Calculated properties

HfPtCu2 (P4/mmm) by HSE (remark: doubtful) → mean magnitude of the group velocity on the Fermi surface 3.805 10⁵ m/s
AlInP2 (Pmn2_1) by LAK → calculated lowest direct band-gap energy E_dir 2.236 eV; vs measured: Al0.5In0.5P (alloy, F-43m): smallest direct gap 2.69 eV (film, 5 K)
LaAgCdSb2 (P3m1) by SCAN+rVV10 → E_f -0.61 eV per atom
Rb2AgNbO4 (I-42m), lattice fixed to that of Rb2KNbO4 by r²SCAN → frequency of the lowest Γ-point optical mode (negative values denote imaginary frequencies) -96.88 cm^-1
SrZrN2 (R-3m) by r²SCAN → density ρ 5.875 g cm⁻³, mean distance to the closest neighbouring atom 2.370 Å, lattice constant a 3.376 Å, c 17.77 Å, average nearest-neighbor distance at the 6-coordinate Zr site 2.281 Å; vs measured: a = 3.373, c = 17.676 Å (powder X-ray diffraction)
Zr3N2S (P6_3/mmc) by OFR2 (remark: doubtful: it includes the strain energy of another functional's geometry) → E_f -1.88 eV per atom
TaNiAs (P-62m) by r²SCAN → E_f -0.37 eV per atom
GaAl3N4 (P3m1) by GGA-PBEsol → calculated band gap 3.28 eV; vs measured: Al0.75Ga0.25N (alloy, wurtzite, P63mc): band gap 5.25 eV (film, 300 K, deep-UV photoluminescence)
KLaTi2O6 (C2/m) by GGA-PBEsol → frequency of the lowest Γ-point optical mode (negative values denote imaginary frequencies) 37.81 cm^-1, one-third of the trace of the high-frequency dielectric tensor 3.759, direction-averaged n(0) 1.939
Mg2CdHgZn2Te6 (P2), -1.2% biaxial strain in the (001) plane by TPSSh → calculated lowest direct band-gap energy E_dir 1.141 eV
TiSe (P-6m2) by GGA-PBEsol → volume per atom 16.5 A^3/atom; vs measured: TiSe (P63/mmc): volume 17.06 Å³/atom (diffraction)
Al4NP2As (Pm) by GFN1-xTB (tight binding) (remark: without LO-TO splitting) → highest Γ-point phonon frequency 459 cm^-1
Cu2ZnGeTe4 (I-42m), +1.5% uniaxial strain along [100] by r²SCAN (remark: without LO-TO splitting) → highest Γ-point phonon frequency 221 cm^-1
Mn2PdGe (P4/mmm) by WC (remark: doubtful: the result may owe much to the strain of another method's geometry) → density of electronic states g(E) within roughly 0.2 eV on either side of the Fermi level 1.014 states/eV per atom, mean magnitude of the group velocity on the Fermi surface 2.207 10⁵ m/s, spin polarization near E_F -53.30 %, largest local spin magnetic moment μ_spin 3.272 μ_B
Mg2ZrN2 (P-3m1), -2% uniaxial strain parallel to [0001] by LDA (VWN) → density of electronic states g(E) within roughly 0.2 eV on either side of the Fermi level 0.245 states/eV per atom
PdCuS2 (Pmna) by GGA-PBEsol → E_f -0.31 eV per atom